r²SCAN+rVV10 gives rock-salt BaTe [Fm-3m] a computed direct band gap of 2.27 eV.
DFT-r2SCAN predicts that GeS4Zn2 [I-42m] has a computed direct band gap of 2.95 eV.
r²SCAN+rVV10 predicts that alpha-mercurous molybdate [C2/c] has a formation enthalpy of -1.40 eV atom⁻¹.
r²SCAN+U predicts that the (11-20) facet of tungsten trioxide (WO3) [P6_3/m] has a specific surface energy of 0.29 J m-2.
DFT-PBEsol predicts that Ta13Nb2 [P42/mnm] has a formation enthalpy of 0.02 eV atom⁻¹.
DFT-r2SCAN gives AlSiC2 [P-4m2] a rigidity modulus of 104 GPa and an elastic modulus (E) of 262 GPa.
DFT-r2SCAN predicts that a spinel cadmium aluminate(331) slab (remark: may be polar) has a specific surface energy of 1.62 J m-2.
DFT-r2SCAN predicts that Cs2GaO2 [Ibam] has a formation enthalpy of -1.48 eV atom⁻¹.
r²SCAN+rVV10 gives rhombohedral boron monosulfide a phonon MFP at 50% of cumulative κL at 300 K from the Boltzmann transport equation with r2SCAN of 265.9 nm, an average LTC at 300 K excluding isotope scattering, from r2SCAN Boltzmann transport calculations of 173.41 W/(m K) and a proportion of heat-carrying phonon scattering due to four-phonon interactions in an r2SCAN BTE calculation at 300 K of 2.2 %.
DFT-r2SCAN predicts that aluminum nitride (AlN) [F-43m] (temperature: 300) has a lattice thermal conductivity along the c axis at 300 K (BTE, r2SCAN) of 312.86 W/(m K). In the lab, AlN (P63mc) shows a thermal conductivity of 180 W/(m K) (ceramic, sintered).
DFT-r2SCAN gives O8Sn3Ti [Immm] a formation enthalpy of -2.21 eV atom⁻¹.
phonons at Γ and the response to a field (r²SCAN+rVV10) predicts that HfPbSe3 [Pnma] (temperature: 600, bands: hse06, carriers: electrons, doping: 19) has a zero-frequency dielectric constant ε(0) given to AMSET of 24.3 and an effective polar-optical-phonon (POP) energy of 18 meV.
DFT-r2SCAN predicts that the (10-11) surface of TaNbN2 [P-6m2] has a specific surface energy of 2.90 J m-2.
Boltzmann equation in r²SCAN+rVV10 predicts that MgAl2SiAs4 [I-4] (temperature: 300) has an isotropically averaged lattice contribution to the thermal conductivity at 300 K (vdW-corrected r2SCAN) of 34.0 W/(m K), a worst-direction phonon thermal conductivity kph at 300 K (Boltzmann transport, r2SCAN) of 30.85 W/(m K), a κph anisotropy ratio (max/min, 300 K, r2SCAN-BTE) of 1.15, a mean phonon Γ/ω at 300 K (r2SCAN BTE) of 0.38 % and an off-diagonal share of the lattice thermal conductivity at 300 K from r2SCAN Boltzmann transport of 0.20 %.
DFT-r2SCAN gives the (0001) surface of Sc3B4S [P-6m2] an E_vac − EF of 5.23 eV.
DFT-r2SCAN predicts that Be2CoNi [P4/mmm] has a bulk modulus of 208 GPa.
DFT-r2SCAN predicts that F2NOTi2 [P4/mmm] has a mean atomic volume of 10.7 Å³ per atom.
r²SCAN+U gives K3Ga2V3O12 [C2/c] a bulk modulus of 93 GPa.
DFT-r2SCAN gives Sr2AlVO6 [Fm-3m] a formation enthalpy of -3.12 eV atom⁻¹.
DFT-r2SCAN gives lead bromochloride (PbBrCl) [Pnma] an ε_elec from r2SCAN of 5.22.
DFT-r2SCAN gives the (10-12) surface of Sc4Se3S [P-3m1] an E_vac − EF of 3.06 eV.
DFT-r2SCAN predicts that CuGe3Si [P-3m1] has a mean atomic volume of 19.7 Å³ per atom.
DFT-r2SCAN predicts that Al14GeTa2Zn3 [P2_1/m] has a computed energy band gap of 0.00 eV.
r²SCAN+U predicts that Ca2W3O8 [Cm] has a Γ_4ph/Γ_total of heat-carrying phonons at 300 K (r2SCAN+U, BTE) of 2.6 %.
r²SCAN+rVV10 predicts that CuFNaSe [P4/nmm] has a ρ of 4.50 g/cc, an energy above the lowest-energy combination of other phases of 210 meV atom⁻¹, an atomization energy per atom of 3.59 eV atom⁻¹ and a total density of states (TDOS) at EF of 0.51 per eV per atom.
DFT-r2SCAN gives CaLi2Te2 [P-3m1] (spin polarization neglected) a formation enthalpy of -1.49 eV atom⁻¹.
DFT-r2SCAN gives CaIrLaSr2 [P4/mmm] an intermediate-to-maximum principal plasma frequency ratio of 1, a planar-surface αs of 43 %, a visible light transmission (VLT) at 10 nm film thickness of 41 %, a plasmonic figure of merit −ε′/ε″ at 633 nm of 0.26, a power reflection coefficient at 633 nm of 55 % and a polarization contrast in reflectance at 633 nm of 12 points.
Meep, on r²SCAN+rVV10 with the gap of HSE06 gives Al3LiS14Y6 [P3] a flat-lens zone efficiency η under 532 nm illumination of 68 %.
DFT-r2SCAN predicts that MgNa2Sn [P6_3/mmc] has a mean atomic volume of 27.6 Å³ per atom. In experiments on it, the volume is 27.85 Å³/atom (293 K, diffraction).
DFT-HSE06 predicts that MgNiO2 [P4/nmm] (remark: without scattering by spins) has a HSE06 lattice thermal conductivity in the a direction at 300 K from the phonon BTE of 33.01 W/(m K), a lattice thermal conductivity along the b axis at 300 K from the Boltzmann transport equation with HSE06 of 33.01 W/(m K), a HSE06 κph(300 K) along the crystallographic c axis from the Peierls–Boltzmann equation of 21.64 W/(m K), a mean lattice contribution to the thermal conductivity at 300 K with all elements monoisotopic (Boltzmann equation, HSE06) of 30.41 W/(m K) and a lattice thermal conductivity along the most conductive direction at 300 K from the Boltzmann transport equation with HSE06 of 33.01 W/(m K).
r²SCAN+rVV10 predicts that monoclinic gallium telluride has a bulk modulus of 24 GPa. Experimentally, it has a bulk modulus of 36.1 GPa (high-pressure diffraction).
DFT-HSE06 predicts that zirconium silicate (ZrSiO4) [Cmcm] has a computed direct band gap of 4.88 eV.